Q: What does DFT-PBEsol give for Ba₂Br₅ in Ibam, orthorhombic (-0.75% (001) biaxial strain)?
A: The DOS within ~0.4 eV of EF is 0.204 states/eV per atom, the strain energy per atom is 0.656 meV atom⁻¹ and the avg. in-plane stress (+ = tension) is -0.461 GPa.

Measurements on unstrained SnO2 (P42/mnm) find a band gap of 3.6 eV (300 K, optical).
Task: estimate the hybrid DFT (HSE06) result for rutile SnO₂ (+4.5% shear deformation between [100] and [001]).
Answer: calculated smallest direct gap 2.776 eV

Task: estimate the PET-OMAD-S+D3(BJ) (machine-learned potential) result for YHBrI in P6₃mc, hexagonal (-2% [0001] uniaxial strain).
Answer: V/N 21.8 A^3/atom

Task: estimate the PET-OMat-S (machine-learned potential) result for Mg₃VO₄ in P2/c, monoclinic.
Answer: minimum optical phonon frequency ω_min at the Γ point (imaginary modes negative) 228.0 cm⁻¹

Task: estimate the MACE-MPA-0 (machine-learned potential) result for RuPtZnAl in F-43m.
Answer: heat of formation -0.62 eV atom⁻¹

When SrO (Fm-3m) is measured, the smallest direct gap is 5.79 eV (at X, at an unstated temperature, by optical measurements, on a single crystal).
Task: estimate the DFT (r2SCAN) result for SrO in P6₃/mmc, hexagonal.
Answer: calculated smallest direct gap 3.659 eV

Task: estimate the PET-OMAD-S (machine-learned potential) result for TiPtAl5 in P4/mmm.
Answer: minimum optical phonon frequency ω_min at the Γ point (imaginary modes negative) 121.7 cm⁻¹

Q: What does hybrid DFT (HSE06) give for RaSnCl6 in R-3?
A: The calculated VBM–CBM gap is 3.97 eV.